Simulation summary

We ran PBEsol on beta-MnB(001) (6.1 Å film) and found that its density of states within about 0.2 eV of the Fermi level is 0.756 states/eV per atom, its spin polarisation near the Fermi level is 25.41 % and its largest spin moment on one atom is 2.134 μB.
When a two-dimensional crystal of FeGaCl₆ (space group R3) (1 layer) is calculated with rev-vdW-DF2 (remark: doubtful: the cells may be in different spin or electronic states, so their differences needn't come from the stated change), the largest spin moment on one atom is 3.818 μB.
When alpha-TiNI (space group Pmmn) is calculated with PBE+D3(BJ), the volume is 20.4 Å³ per atom. Experiment gives it a volume of 20.68 Å³/atom (diffraction).
When delta′-NbN(11-20) (8.9 Å film) is calculated with PBEsol (remark: doubtful: it includes the strain energy of another functional's geometry), the surface energy is 2.84 J/m².
When Mg4CdSe5 (space group R3m) is calculated with PBE, the energy of formation is -1.13 eV per atom.
When a neutral Li interstitial in wurtzite AlN (space group P63mc) (36-atom cell, Al-rich) is calculated with r2SCAN (remark: doubtful: it includes the strain energy of another functional's geometry), the defect formation energy is 4.53 eV.
We ran rSCAN on a two-dimensional crystal of 2H-WTe₂ (1 layer) and found that its ionization potential is 4.87 eV.
When Ti2N2ClBr (space group Pmm2) is calculated with PBE+D3(BJ) (remark: without LO-TO splitting), the top optical phonon is 647 cm⁻¹.
We ran PBE on the (11-20) surface of ScGaN2 (space group P3m1) (6.8 Å film) and found that its ionization potential is 4.45 eV.
When Ta substituting for Nb in NbSi2 (space group P3112) (1 in 9) is calculated with PET-MAD-S 1.6 (machine-learned potential), the substitution energy is 0.21 eV.
When the (001) face of ferrite (Fe) (4.2 Å film) is calculated with PBEsol, the net moment is 2.88 μB per atom.
We ran PBEsol on CuPt-ordered AlGaAs₂(11-20) (space group R3m) (6.0 Å film) and found that its electron affinity is 5.01 eV.
When the neutral oxygen vacancy (VO) in SrCaCu₂O₄ (space group P4/mmm) (32-atom cell, from the pure elements) is calculated with PBEsol, the defect formation energy is 2.43 eV.
When FeCoB(110) (space group Fmmm) (5.3 Å film) is calculated with PBEsol, the density of states within about 0.2 eV of the Fermi level is 0.869 states/eV per atom, the spin polarisation near the Fermi level is -46.28 % and the largest spin moment on one atom is 2.595 μB.
When Si substituting for Al in ScGaAlInO6 (space group R3) (1 in 4) is calculated with LDA, the calculated widest gap near the Fermi level is 3.076 eV and the calculated gap between filled and empty levels is 0.000 eV.
We ran HSEsol on a sheet of C (space group R-3m) (4 layers) (remark: doubtful) and found that its work function is 4.39 eV. Experiment gives C (graphene) a work function of 4.5 eV (monolayer, neutral graphene).
When tetragonal SrTiO₃(100) (space group I4/mcm) (11.1 Å film) is calculated with HSE03, the ionization potential is 7.04 eV. Experimentally, SrTiO3 (cubic perovskite, Pm-3m) has an ionisation energy of 7.5 eV ((001) face, photoelectron spectroscopy).
We ran PBEsol on a neutral aluminum antisite on the arsenic site (AlAs) (site 6 of 6) in In₂Ga₃AlAs₆ (space group P1) (24-atom cell, from the pure elements) (remark: doubtful) and found that its defect formation energy is 2.78 eV.
We ran PBEsol on a tungsten atom occupying a molybdenum lattice site (WMo) (next to 2 S, 1 Se and 3 Te) in a sheet of Mo₄SeS₃Te₄ (1 in 16) and found that its substitution energy is 0.41 eV.
When NaSi₂N₃ (space group Cmc2₁) is calculated with r2SCAN+D3(BJ), the energy of formation is -1.33 eV per atom.
We ran PBE on a neutral V vacancy in VPt3 (space group Pm-3m) (32-atom cell) and found that its mean outward shift of the defect site's first shell of neighbours is 0.010 Å and its largest shift of a host atom is 0.010 Å.
When a zinc atom occupying a bismuth lattice site (ZnBi) (site 2 of 2) in MgBi₂TiS₆ (space group R3) (1 in 6) is calculated with PBEsol0, the calculated gap between filled and empty levels is 0.000 eV.
We ran PBEsol on a silver atom occupying a titanium lattice site (AgTi) (site 2 of 2) in WTi₄C₅ (space group R-3m) (8.33% Ag) and found that its density of states within about 0.4 eV of the Fermi level is 0.336 states/eV per atom.
When WMoS₂Se₂ (space group Cm) is calculated with r2SCAN+D3(BJ), the calculated band gap is 0.94 eV. When WMoS2Se2 (alloy, P63/mmc) is measured, the optical gap is 1.74 eV (nanostructure, UV-Vis absorbance).
When Al2FeCo3 (space group P-3m1) is calculated with PBEsol, the density of states within about 0.4 eV of the Fermi level is 0.457 states/eV per atom, the spin polarisation near the Fermi level is 10.99 %, the largest spin moment on one atom is 2.667 μB and the energy of mixing from FeCo and AlCo in the Pm-3m structure is -3.652 meV/atom.
When CoAgAs₄ (space group R-3m) is calculated with MACE-MPA-0 (machine-learned potential), the lowest optical phonon at the zone centre (negative if imaginary) is -38.28 cm⁻¹.
We ran HSE06@PBE on HInO₂(100) (space group Pmn2₁) (9.9 Å film) and found that its calculated band gap is 3.29 eV. As measured, HInO2 (Pmn21) has an optical gap of 3.7 eV (at an unstated temperature, by diffuse reflectance, on a powder).
When V₂Al₅(100) (space group P4/mbm) (4.5 Å film) is calculated with PBE, the density of states within about 0.2 eV of the Fermi level is 1.386 states/eV per atom.
We ran LDA on Mo₄Ag(010) (space group Fmmm) (6.6 Å film) and found that its density of states within about 0.2 eV of the Fermi level is 0.936 states/eV per atom.
When CdZnS₂ (space group R3m) is calculated with PBEsol, the energy of formation is -0.71 eV per atom.
When the (11-20) surface of ScCuS2 (space group P3m1) (3.8 Å film) is calculated with PBE, the calculated band gap is 1.60 eV. Experimentally, bulk ScCuS2 (P3m1) has a band gap of 1.8 eV (optical absorption).
When In substituting for Al (12-fold site) in IrCuAl2 (space group Cmme) (under +1.2% of biaxial strain in the (010) plane (on the ordered crystal's own axes), 1 in 16) is calculated with PBE (remark: doubtful: it includes the strain energy of another functional's geometry), the substitution energy is 2.00 eV.